DFT results

CH3N2ORb (Pbca) was studied in r²SCAN+rVV10 shifted to the HSE06 gap, where its refractive index at long wavelengths equals 1.63, its electronic permittivity equals 2.65, its refractive index at 589 nm equals 1.65, its birefringence at long wavelengths equals 0.075, its birefringence at 589 nm equals 0.081 and its Abbe number equals 50.

ClFr2I (R-3m) was studied in r²SCAN+rVV10, where its volume equals 51.2 Å³/atom.

AgNaNpSe3 (Cmcm) was studied in hybrid DFT (HSE06), where its calculated least direct gap equals 1.88 eV.

Within DFT (r2SCAN), Ag2Cu15La2 (R-3m) is found to have a field gradient Vzz (La) of 3.67 ×10²¹ V/m², a field gradient's asymmetry (La) of 0.00, a quadrupole coupling size (La) of 18.3 MHz, a highest NQR line (La) of 3.92 MHz, a field gradient Vzz (Ag) of 6.48 ×10²¹ V/m² and a field gradient's asymmetry (Ag) of 0.00.

Within DFT (r2SCAN), Al3Pt4Sc (R-3m) is found to have a reflectance (450 nm) of 50 %, a reflectance (550 nm) of 61 %, a reflectance (633 nm) of 67 % and a reflectance (650 nm) of 68 %.

Within r²SCAN+rVV10, BaYb2I6 (P-31m) is found to have a mean Bader basin volume (Ba) of 30.1 Å³, a mean Bader basin volume (Yb) of 18.1 Å³ and a mean Bader basin volume (I) of 54.4 Å³.

Within DFT (r2SCAN), KLi2SbS4 (I-42m) is found to have an electrons per atom (filled shells, K 3p) of 6.0, a band centre from the valence band top (filled shells, K 3p) of -12.17 eV, an electrons per atom (filled shells, Sb 5s) of 1.3, a band centre from the valence band top (filled shells, Sb 5s) of -10.13 eV, an electrons per atom (filled shells, Sb 5p) of 2.5 and an electrons per atom (filled shells, S 3p) of 4.9.

Pd3RhSn2 (Pmc21) was studied in DFT (r2SCAN), where its formation energy equals -0.49 eV/atom.

Na4In3RuO8 (R-3m) was studied in DFT (r2SCAN), where its net magnetic moment equals 0.06 μB/atom.

C12H8O3 (P-1) was studied in hybrid DFT (HSE06), where its calculated band gap equals 3.50 eV.

Within DFT (r2SCAN), CdSe4Zn3 (P-43m) is found to have an elastic constant (C11) of 81.7 GPa, an elastic constant (C12) of 51.0 GPa and an elastic constant (C44) of 34.1 GPa.

NaAu(IO3)4 (P1) was studied in r²SCAN+SOC, where its r2SCAN gap with the coupling equals 2.56 eV. In experiments on NaAu(IO3)4 (P1), the band gap is 2.6 eV.

Within DFT (r2SCAN), F4Fr2Hg (I4/mmm) is found to have a mean Bader basin volume (Fr) of 39.9 Å³, a mean Bader basin volume (Hg) of 17.5 Å³ and a mean Bader basin volume (F) of 16.0 Å³.

Within r²SCAN+U, As2Fe2K2O9 (Pnma) is found to have a volume of 14.7 Å³/atom.

Within DFT (r2SCAN), MgTiMoO6 (P42nm) is found to have a distance to the next valence band of 0.21 eV.

Within DFT (r2SCAN), HfCu5Al7 (Imm2) is found to have a plasma frequency of 4.17 eV, a rms Fermi velocity of 6.41 ×10⁵ m/s, a resistivity times mean free path of 19.3 ×10⁻¹⁶ Ω m², a lowest plasma frequency of 3.42 eV, a highest plasma frequency of 5.03 eV and a resistivity times mean free path along best axis of 13.5 ×10⁻¹⁶ Ω m².